First-principles data

r2SCAN+D4 predicts that Ga4Se3S in P3m1 has an E_f of -0.71 eV/atom. PET-OMAD-S+D3(BJ) (machine-learned potential) predicts that InGaSeTe in R3m has a lowest Γ-point phonon frequency excluding acoustic modes (imaginary reported as negative) of 41.25 cm⁻¹. DFT (LDA) predicts that the indium scandium oxide InScO₃ in C2/m, #12 has a hole effective mass (harmonic mean over directions) of 2.664 m_e. rev-vdW-DF2 gives GeTe in P63/mmc a calculated band gap E_g of 0.00 eV. In experiments on GeTe (distorted rock salt, R3m), the band gap is 0.6 eV.